Computed values

r²SCAN+rVV10 gives Cs3Sb2I9 [P-3m1] a density of 4.69 g/cm³, an energy above competing phases of -46 meV/atom and a cohesive energy of 2.53 eV/atom.

r²SCAN+rVV10 predicts that the (010) surface of GeS [P1] has a semilocal ionisation energy of 5.30 eV and a semilocal electron affinity of 4.21 eV. As measured, GeS (Pnma) has an electron affinity of 4.11 eV (photoemission ionisation energy minus band gap). As measured, GeS (orthorhombic (GeS-type, Pnma)) has an ionisation energy of 5.7 eV (photoemission).

rev-vdW-DF2 gives ThTe₃ [P2₁/m] a magnetic moment of 0.00 μB per atom.

VASP (PBE+U) gives Ge in Al11Ga25N36 a level above the valence edge of 1.920 eV, a DLTS peak temperature of 1920 K, a luminescence energy of 1.66 eV and a radiative electron capture coefficient of 0.174 10⁻¹³ cm³/s.